| Crystal | Space group | Case | measured | Functional | Remark | Result |
|---|---|---|---|---|---|---|
| B2 RuV | Pm$\bar{3}$m, cubic | +2% biaxial strain in the (110) plane | unstrained RuV (Pm-3m): volume 13.50 Å³/atom (diffraction) | MS1 | - | volume per atom 14 Å3/atom |
| tetragonal AlAgMg$_2$Se$_4$ | I$\bar{4}$2m, tetragonal | +2.4% biaxial strain in the (001) plane | - | DFT (PBEsol) | - | static ε$_r$ 8 |
| In3BP3Sb | Amm2 | - | - | AM05 | - | formation energy from the elements 0.0 eV/atom |
| In3Ir2Ag | P4/mmm | on the lattice of Cd3Ir2Ag | - | DFT (r2SCAN) | - | nearest-neighbor distance averaged over all atoms 2.797 angstrom; mean distance d$_{avg}$ of the 14 nearest atoms from the In site 3.000 angstrom |
| tetragonal AuNiY$_2$C | P4/mmm, tetragonal | - | - | DFT (r2SCAN) | - | volume per atom 18 Å3/atom |
| In<sub>2</sub>AlGaN<sub>3</sub>Sb | No. 6 | - | - | r2SCAN+SOC | - | volume per atom 17 Å3/atom |
| Ge3SeTe2 | P3m1 | - | - | DFT-LDA | without LO-TO splitting | top zone-centre optical mode 190 1/cm |
| orthorhombic MgSrBaSb$_2$ | Cmc2$_1$, orthorhombic | - | - | DFT (r2SCAN) | - | frequency of the lowest Γ-point optical mode (negative values denote imaginary frequencies) 55.92 1/cm |
| Ta4Ti3 | P6/mmm | - | - | SevenNet-l3i5 (machine-learned potential) | - | Voigt–Reuss–Hill shear modulus 32.46 GPa; polycrystalline Young's modulus (Hill) 91.56 GPa; elastic stiffness constant C$_{11}$ 218.1 GPa; elastic stiffness constant C$_{12}$ 156.3 GPa; elastic stiffness constant C$_{13}$ 148.9 GPa; elastic stiffness constant C$_{33}$ 192.7 GPa |
| monoclinic AlAg | Pm, monoclinic | - | - | DFT (PBEsol) | - | total EPC strength λ 0.339; electron mean free path at 300 K 12.29 nm |
| face-centered cubic iridium | - | -0.75% uniaxial strain along [111] | unstrained Ir (Fm-3m): a = 3.84 Å, density 22.5 g/cm³ (given as specific gravity) | DFT (r2SCAN) | - | lattice constant a 3.840 angstrom; mass per unit volume 22.55 g/cc; nearest-neighbor distance averaged over all atoms 2.707 angstrom; smallest first-neighbour distance of iridium 2.707 angstrom; maximum distance from Ir to its first-shell neighbors 2.724 angstrom; average transverse strain 0.168 % |
| monoclinic V$_2$MgCl$_6$ | C2/m, monoclinic | - | - | HISS | not the ground state | total magnetic moment per atom 0.7 μB per atom |
| cubic MoTa$_2$Nb | F$\bar{4}$3m, cubic | on the lattice of NbW2Mo | - | HISS | - | calculated E$_{gap}$ 0.0 eV |
| CuPtCd4 | P4/mmm | - | - | hybrid DFT (HSE06) | - | volume per atom 21 Å3/atom |
| monoclinic Al$_2$Ag$_2$Mg | C2/m, monoclinic | at 1.5 GPa | - | DFT (r2SCAN) | - | calculated E$_{gap}$ 0.0 eV |
| monoclinic ordered ZrTa$_{0.5}$Nb$_{0.5}$O$_4$F | P2, monoclinic | - | - | hybrid DFT (HSE06) | - | frequency of the lowest Γ-point optical mode (negative values denote imaginary frequencies) 96.20 1/cm |
| Ta3W2 | I4/mmm | - | - | hybrid DFT (HSE06) | - | density of states within about 0.2 eV of the Fermi energy 0.751 states/eV per atom |
| monoclinic ordered HgS$_{0.25}$Se$_{0.5}$Te$_{0.25}$ | P2/m, monoclinic | - | - | HISS | - | calculated E$_{gap}$ 0.0 eV |
| orthorhombic BiSbSe$_3$ | Pmn2$_1$, orthorhombic | - | - | r2SCAN+D3(BJ) | without LO-TO splitting | top zone-centre optical mode 215 1/cm |
| hexagonal Zn$_3$LaAl$_2$ | P6/mmm, hexagonal | - | - | DFT-LDA | - | volume per atom 18 Å3/atom |
| orthorhombic ordered In$_{0.5}$Ga$_{0.5}$P | Pmc2$_1$, orthorhombic | - | - | DFT (r2SCAN) | - | volume per atom 23 Å3/atom |
| trigonal ordered Hg$_{0.25}$Cd$_{0.75}$Se$_{0.25}$Te$_{0.75}$ | P3m1, trigonal | - | - | PBEsol+D3(BJ) | - | volume per atom 31 Å3/atom |
| AgAlSeTe | I212121 | - | - | DFT (PBEsol) | - | speed of sound (shear waves, polycrystal) 1.807 km/s; Debye temperature Θ$_D$ from the average sound velocity 202.1 K |
| trigonal ordered Sc$_{0.25}$Ga$_{0.25}$Al$_{0.5}$N | P3m1, trigonal | +0.5% uniaxial strain along [0001] | - | DFT (r2SCAN) | - | frequency of the lowest Γ-point optical mode (negative values denote imaginary frequencies) 114.7 1/cm; lattice thermal conductivity (κ$_{xx}$ + κ$_{yy}$ + κ$_{zz}$)/3 at 300 K 73.29 W/(m·K); basal-plane (⊥ c) lattice thermal conductivity at T = 300 K 93.37 W/(m·K); c-axis phonon thermal conductivity κ$_{ph}$ at T = 300 K 33.13 W/(m·K); direction-averaged lattice contribution to the thermal conductivity at 300 K with every element isotopically pure 74.92 W/(m·K) |